crystal  space group  case  method  remark  calculated E<sub>gap</sub> [eV]  experiment
tetragonal ordered Sr<sub>0.5</sub>Ca<sub>0.5</sub>F<sub>2</sub>  P4/mmm, #123  1:1 superlattice  SCAN  -  7.50  -
monoclinic Ag<sub>4</sub>Ni  C2/m, #12  -  DFT-PBEsol  -  0.00  -
cubic Ba<sub>2</sub>RuAlO<sub>6</sub>  Fm-3m, #225  strained +1.5% in shear between [110] and [001]  DFT-HSE06  not the ground state  1.88  -
monoclinic Na<sub>2</sub>HfCl<sub>2</sub>Br<sub>4</sub>  C2/m, #12  -  DD-r2SCANH  -  6.08  -
rhombohedral Ga<sub>3</sub>Al<sub>2</sub>P<sub>2</sub>Sb<sub>3</sub>  R3m, #160  -  rev-vdW-DF2  doubtful: the gap is so narrow that the bands may be crossed or inverted  0.12  -
pyrite-type stannic oxide  -  strained +2.25% in shear between [110] and [001]  HISS  -  4.06  unstrained SnO2 (P42/mnm): band gap 3.6 eV (bulk)
tetragonal ScPS  P4/nmm, #129  in the unit cell of ScAsS  DFT-PBEsol  -  0.00  -
Zn3Ga2  P-3m1  -  HISS+SOC  -  0.00  -
Mg2SiO4  Cmc21  +2.4% biaxial strain in the (001) plane  DFT-HSE06  -  6.26  unstrained Mg2SiO4 (forsterite, Pnma): band gap 8.7 eV (300 K, normal-incidence specular reflectance)
Heusler TiFe<sub>2</sub>Sn  -  -  HISS  -  2.18  -
CuAuMg₆Zn₄  Imm2  -  DFT-HSE06  -  0.00  -
MgZnO2  Pmmn  -  MN12-SX  -  4.29  Mg0.5Zn0.5O (alloy): band gap 4.5 eV (film, metastable solid solution)
rhombohedral ordered In<sub>0.75</sub>Al<sub>0.25</sub>P  R3m, #160  strained +0.75% in shear between [11-20] and [0001]  DD-PBE0  -  1.73  In0.75Al0.25P (alloy, P63mc): band gap 2.05 eV (nanostructure, 300 K, cathodoluminescence)
orthorhombic IrPt  Pmma, #51  in the unit cell of CoPt  DFT-HSE06  -  0.00  -
Sr2BiI  R-3m  on the lattice of Ca2BiI  GW (G0W0 from r2SCAN)  -  1.40  -
tetragonal Sr<sub>2</sub>BaBN<sub>3</sub>  P4/mmm, #123  -  DFT-r2SCAN  -  0.34  -
monoclinic CdTe<sub>5</sub>  P2/m, #10  -  DFT-r2SCAN  -  0.00  -
SiO2  C2221  +4.5% uniaxial strain along [001]  r2SCAN+D3(BJ)  doubtful: the cell's symmetry or starting geometry may have kept it from a lower structure  6.23  unstrained SiO2 (quartz, P3121): band gap 9.0 eV (approximate)
Te2SeSO8  Cm  +1% biaxial strain in the (010) plane  DFT-r2SCAN  -  3.36  -
rhombohedral ScInAl<sub>2</sub>N<sub>4</sub>  R3m, #160  +1% equibiaxial strain in (0001)  GAM  -  1.50  -
monoclinic RbTlCuAuI<sub>4</sub>  C2, #5  -  rev-vdW-DF2  -  1.96  -
BAl3PSb3  R3m  -  DFT-HSE06  -  0.00  -
hexagonal HfTaAsP  P6<sub>3</sub>mc, #186  -  DFT-r2SCAN  -  0.00  -
tetragonal Cd<sub>3</sub>SnSe<sub>4</sub>  I-42m, #121  in the unit cell of Cd<sub>3</sub>ZnSe<sub>4</sub>  DFT-r2SCAN  -  1.00  -
rhombohedral Sr<sub>5</sub>Mg  R32, #155  -  DFT (LDA)  -  0.00  -
half-Heusler TiIrAs  -  -  DFT-HSE06  -  1.71  -
rhombohedral CdCN<sub>2</sub> (cadmium cyanamide)  R-3m, #166  -  DD-RSH-CAM  -  4.39  -
tetragonal ordered In<sub>0.5</sub>Al<sub>0.5</sub>P  P-4m2, #115  -1.5% equibiaxial strain in (100)  LDA+SOC  -  1.13  In0.5Al0.5P (zincblende random alloy, F-43m): smallest direct gap 2.6 eV (film, low-temperature optical absorption)
rhombohedral CsAcSeTe  R3m, #160  uniaxial [0001] strain of -2.4%, laterally clamped  TASK  -  3.45  -
AlN (aluminum nitride)  -  -2.4% equibiaxial strain in (10-10)  DFT-PBEsol  -  4.25  unstrained AlN (2H, P63mc): band gap 6.2 eV (direct)
monoclinic ordered CdI<sub>0.5</sub>Cl<sub>2.5</sub>  C2, #5  -  DFT-HSE06  -  3.58  -
trigonal ZrMo<sub>2</sub>O<sub>8</sub> (zirconium molybdate)  P-3m1, #164  -  DFT (LDA)  -  3.24  -